Calculated properties

Within PBE+D4, cubic AlN in Fm3̄m, #225 is found to have a calculated band-gap energy of 4.31 eV. Experiment gives AlN (phase not stated) a band gap of 6.28 eV (5 K, direct, optical absorption).
a (001)-oriented rocksalt LuS surface in Fm3̄m, #225 (15.9 Å thin film) was studied in DFT (PBEsol), where its calculated band-gap energy equals 0.00 eV.
a (110)-oriented cubic MnAu₂Al surface in Fm3̄m, #225 (4.5 Å thin film) was studied in RPBE, where its calculated band-gap energy equals 0.00 eV.
Within PBE0@PBE, a (010)-oriented orthorhombic Ta₂O₅ surface in Cmmm, #65 (6.5 Å thin film) is found to have a calculated band-gap energy of 4.45 eV. In experiments on bulk Ta2O5 (phase not stated), the band gap is 4.2 eV (300 K).
Within HSE03, a thin (100)-oriented layer of ZrO₂ (thickness ≈ 9 Å, Hf substituted for the outermost Zr) is found to have a calculated band-gap energy of 4.24 eV.
orthorhombic CoRh₂CuAl₈ in Cmmm, #65 was studied in DFT (PBE), where its calculated band-gap energy equals 0.00 eV.
The (11-20) surface of Ga2AlPAs2 in P3m1 (7.9 Å film) was studied in HSE06@PBE, where its calculated band-gap energy equals 1.73 eV.
CdInGaSe4 in I-4 was studied in HSE03, where its calculated band-gap energy equals 1.80 eV.
Within r²SCAN+D3(BJ), trigonal Pt₂TeS₃ in P3̄m1, #164 is found to have a calculated band-gap energy of 0.28 eV.
Within HSE06@PBE, the (11-20) surface of InAlAsP in P3m1 (6.2 Å film) is found to have a calculated band-gap energy of 1.81 eV.
Within DFT (PBEsol), a thin (001)-oriented layer of TiRuGe (~12 Å thick, indexed on the ordered crystal's axes, outermost Ti replaced by Ta) is found to have a calculated band-gap energy of 0.00 eV.
Within GW (G0W0 from PBEsol), rhombohedral GaAlO₃ in R32, #155 is found to have a calculated band-gap energy of 6.35 eV. In experiments on GaAlO3 (alloy, R-3c), the band gap is 6.45 eV (film, XPS energy-loss onset).
Within HSE06 hybrid DFT, monoclinic HfSnS₄ in P2/m, #10 is found to have a calculated band-gap energy of 0.86 eV.
Within WC, the (100) surface of SnPb2Se2Te in Immm (4.3 Å film) is found to have a calculated band-gap energy of 0.64 eV.
A sheet of CuSe in P4/nmm (3 layers) was studied in DFT-LDA, where its calculated band-gap energy equals 0.00 eV.
Within HSE06@PBE, a (112̄0)-oriented hexagonal KMgAs surface in P6₃mc, #186 (6.7 Å thin film) is found to have a calculated band-gap energy of 1.35 eV.
The (001) surface of reidite (ZrSiO4) in I41/a (7.8 Å film) was studied in HSE06@PBE, where its calculated band-gap energy equals 6.25 eV. In the lab, bulk ZrSiO4 (body-centred tetragonal, I41/amd) shows a band gap of 6.5 eV (approximate).
Within DFT (PBE), a (010)-oriented monoclinic Pt₃S₂Se₄ surface in Cm, #8 (7.4 Å thin film) is found to have a calculated band-gap energy of 0.00 eV.
Within HSE06@PBE, α-quartz-type CO₂ is found to have a calculated band-gap energy of 8.56 eV.
The (11-20) surface of SrIn2SbP in P63mc (8.8 Å film) was studied in DFT (PBE), where its calculated band-gap energy equals 0.27 eV.
tetragonal ZrHfO₄ in I4̄m2, #119 was studied in HSE06 hybrid DFT, where its calculated band-gap energy equals 5.70 eV.
A 2D form of Mo₃WS₈ was studied in LAK, where its calculated band-gap energy equals 1.97 eV.
A sheet of W2MoS5Se in Cm (2 layers) was studied in PBE+D3(BJ), where its calculated band-gap energy equals 1.19 eV.
trigonal AlB₅N₆ in P31m, #157 was studied in DFT-LDA, where its calculated band-gap energy equals 5.01 eV.
The (100) surface of In2GaP3 in I-4m2 (6.1 Å film) was studied in DFT (PBE), where its calculated band-gap energy equals 0.54 eV.
monoclinic NaLiTaNbO₆ in C2, #5 was studied in B3LYP, where its calculated band-gap energy equals 5.69 eV.
a (100)-oriented orthorhombic LaSn₂ surface in Cmmm, #65 (6.8 Å thin film) was studied in revPBE, where its calculated band-gap energy equals 0.00 eV.
The (11-20) surface of CdZnS2 in R3m (8.0 Å film) was studied in HSE06@PBE, where its calculated band-gap energy equals 2.92 eV.
hexagonal TiCoSi in P6̄2m, #189 was studied in DFT-LDA, where its calculated band-gap energy equals 0.00 eV.
Within DFT (PBEsol), tetragonal Rb₂PdHgI₆ in I4/mmm, #139 is found to have a calculated band-gap energy of 0.83 eV.
Within WC, the (010) surface of thenardite (Na2SO4) in Fddd (11.9 Å film) is found to have a calculated band-gap energy of 4.83 eV.
a (010)-oriented orthorhombic Ge₂N₂O surface in Cmc2₁, #36 (8.8 Å thin film) was studied in DFT (PBE), where its calculated band-gap energy equals 1.56 eV.